ilmenite cadmium titanate (space group R-3, rhombohedral)
functional: r2SCAN
volume: 11.8 Å³ per atom
experimental value: volume = 11.85 Å³/atom (diffraction)

RhPt2Zn (space group P2/m, monoclinic)
functional: r2SCAN
volume: 14.4 Å³ per atom

C14 HfOs2
functional: r2SCAN
volume: 16.5 Å³ per atom

orthorhombic barium pyrophosphate
functional: r2SCAN
volume: 16.5 Å³ per atom
experimental value: volume = 16.36 Å³/atom (296 K, diffraction)

Sr2MnFeO6 (space group R3m, rhombohedral)
functional: r2SCAN+U
volume: 11.9 Å³ per atom

Bi5VO8(AsO4)2 (space group P2, monoclinic)
functional: r2SCAN+rVV10
volume: 13.0 Å³ per atom

CaTi(BO3)2 (space group R-3, rhombohedral)
functional: r2SCAN
volume: 10.4 Å³ per atom

PbHgF6 (space group R-3, rhombohedral)
functional: r2SCAN+rVV10
volume: 15.3 Å³ per atom